Calculated properties

With HSE06, we obtain for NiZr₂S₄ (Cm, no. 8) (-4.5% strain applied along the [010] axis) a calculated smallest direct gap of 0.422 eV.
Calculations on C₇H₇ClO₄ (P1̄, no. 2) (at 0.5 GPa) with LDA yield a calculated smallest direct gap of 2.696 eV.
With HSE03, we obtain for HgTe (P3₂21, no. 154) (uniaxially strained by -3.6% along [0001], zero transverse strain) a calculated smallest direct gap of 1.023 eV and a median energy of the optical transitions of 3.083 eV. When unstrained HgTe (F-43m) is measured, the band gap is 0 eV (a semimetal, at an unstated temperature).
With HSE06, we obtain for AuK₃Cs₂O₂Te (P4̄m2, no. 115) (lattice fixed to that of K₃Rb₂AuO₂Te) a calculated smallest direct gap of 2.479 eV.
Calculations on bcc Ar (Im3̄m, no. 229) with rMGGAC yield a calculated smallest direct gap of 10.33 eV. Measurements on Ar (solid, Fm-3m) find a band gap of 14.16 eV.
Calculations on Mg2GeO4 (I4/mmm) with HSE06 yield a calculated smallest direct gap of 4.995 eV and a median energy of the optical transitions of 12.86 eV. When Mg2GeO4 (spinel, Fd-3m) is measured, the optical gap is 5.1 eV (film, spectroscopic ellipsometry).
With sX-LDA, we obtain for hexagonal CdS (+3% [0001]/[112̄0] shear strain) a calculated smallest direct gap of 1.720 eV. Experiment gives unstrained CdS (hexagonal, P63mc) a band gap of 2.42 eV.
With HSE06, we obtain for TaLaO₄ (Pbca, no. 61) (biaxially strained by +2.4% in the (001) plane, cell otherwise fixed) a calculated smallest direct gap of 4.507 eV, a hole mass (harmonic mean over directions) of 1.035 m_e, an energy relative to the unstrained cell of 18.08 meV/atom and a mean in-plane stress, positive in tension of 7.887 GPa.
With r2SCAN, we obtain for cubic perovskite SnCsCl₃ a calculated smallest direct gap of 0.994 eV. Experiment gives SnCsCl3 (Pm-3m) an optical gap of 2.83 eV (at room temperature, by diffuse reflectance, on a powder).
Calculations on ScNaS₂ (R3̄m, no. 166) (-1.5% strain applied along the [112̄0] axis) with HSE06 yield a calculated smallest direct gap of 3.539 eV.
Calculations on Al₆InSb₇ (R3, no. 146) with HSEsol yield a calculated smallest direct gap of 1.900 eV and a hole mass (harmonic mean over directions) of 0.181 m_e.
With LDA, we obtain for ScY₃La₂Se₉ (P3m1, no. 156) a calculated smallest direct gap of 1.017 eV.
Calculations on C₁₀H₄N₄S₄ (P2₁/c, no. 14) (at 2 GPa) with LDA yield a calculated smallest direct gap of 1.627 eV. Measurements on C10H4N4S4 (P21/c) at ambient pressure find an optical gap of 2.61 eV (powder, diffuse reflectance).
With r2SCAN, we obtain for AlRuKH₆ (P312, no. 149) a calculated smallest direct gap of 2.377 eV.
With r2SCANh, we obtain for Sn₂SeTe (Pmn2₁, no. 31) a calculated smallest direct gap of 1.353 eV.
With r2SCAN, we obtain for Pb₄CdSeTe₄ (Imm2, no. 44) a calculated smallest direct gap of 1.299 eV.
With B1WC, we obtain for HgMg₅S₄Se₂ (P3m1, no. 156) ((112̄0) plane strained biaxially by -3%) a calculated smallest direct gap of 2.141 eV and a median energy of the optical transitions of 7.512 eV.
Calculations on N (R3̄c, no. 167) (+2.4% [11̄00]/[112̄0] shear strain) with HSE06+D3(BJ) yield a calculated smallest direct gap of 9.454 eV. Experimentally, N2 (Pa-3) has an optical gap of 8.5 eV (film, 6 K, VUV absorption).
With LDA, we obtain for β-As₂Te₃ ((0001) plane strained biaxially by +0.75%) (remark: doubtful: the gap is so narrow that the bands may be crossed or inverted) a calculated smallest direct gap of 0.079 eV. In the lab, unstrained As2Te3 (C2/m) shows a band gap of 1.0 eV (298 K).
With LDA, we obtain for TiZrO₄ (P2/c, no. 13) a calculated smallest direct gap of 3.259 eV. Experimentally, TiZrO4 (alloy, Pbcn) has a band gap of 3.65 eV (diffuse reflectance at room temperature).
With r2SCAN, we obtain for CdAg₂SiS₃Te (Cm, no. 8) ((001) plane strained biaxially by +1.6%) a calculated smallest direct gap of 1.072 eV.
Calculations on MoPbO₄ (I4₁/amd, no. 141) (lattice fixed to that of BaMoO₄) with HSE06 yield a calculated smallest direct gap of 4.724 eV.
Calculations on HgK₂SiSe₄ (I4̄2m, no. 121) with HSE06 yield a calculated smallest direct gap of 2.960 eV, a shear modulus (Hill average) of 10.61 GPa, a Young's modulus (Hill average) of 27.41 GPa, an elastic constant C11 of 35.70 GPa, an elastic constant C12 of 13.25 GPa and an elastic constant C13 of 7.92 GPa.
Calculations on WHf₂S₂Se₄ (P3m1, no. 156) (-1.2% strain applied along the [11̄00] axis) with HSE06 yield a calculated smallest direct gap of 1.134 eV.
Calculations on Ti₃HfO₈ (Immm, no. 71) (uniaxially strained by +1.6% along [100], zero transverse strain) with HSE06 yield a calculated smallest direct gap of 3.727 eV, a hole mass (harmonic mean over directions) of 2.048 m_e, an energy relative to the unstrained cell of 4.435 meV/atom and a uniaxial stress, positive in tension of 8.050 GPa.
Calculations on SnGe₃Se₃Te (Pm, no. 6) with rev-vdW-DF2 yield a calculated smallest direct gap of 0.530 eV.
Calculations on AgGeSeF (P4/nmm, no. 129) with LDA yield a calculated smallest direct gap of 1.221 eV.
With HSE06, we obtain for Mg2PN3 (Cmc21) (+0.75% uniaxial strain along [001]) a calculated smallest direct gap of 5.848 eV, a median energy of the optical transitions of 10.98 eV, an energy relative to the unstrained cell of 0.266 meV/atom and a uniaxial stress, positive in tension of 1.168 GPa.
With LDA, we obtain for Pb2CdO3 (I4/mmm) a calculated smallest direct gap of 1.133 eV.
With HSE06, we obtain for K2InBiCl6 (R3) a calculated smallest direct gap of 3.288 eV.
Calculations on K₂BiLuF₈ (P4/mmm, no. 123) with HSE06 yield a calculated smallest direct gap of 6.876 eV.
Calculations on Na₅H₄F (R3̄m, no. 166) ((0001) plane strained biaxially by +0.5%) with LDA yield a calculated smallest direct gap of 3.965 eV.